Simulation summary

Measurements on unstrained Ca (Fm-3m) find a volume of 43.34 Å³/atom (diffraction).
Task: estimate the r2SCAN result for α-Ca (+1.5% uniaxial strain along [111]).
Answer: average volume per atom 43.6 Å³ per atom

Q: What does PBEsol give for Hg3Cd3Se5Te (space group P3m1, #156) (-1.5% biaxial strain in the (10-10) plane)?
A: The average volume per atom is 29.0 Å³ per atom.

Q: What does PET-MAD-S 1.6 (machine-learned potential) give for TiRb2F6 (space group Fm-3m, #225)?
A: The average volume per atom is 17.4 Å³ per atom.

Task: estimate the LDA result for Au2Cs3Br (space group Immm, #71) (at 3 GPa) (remark: doubtful: it relaxed to a cell whose proportions differ from the given one's by over 8%).
Answer: average volume per atom 34.1 Å³ per atom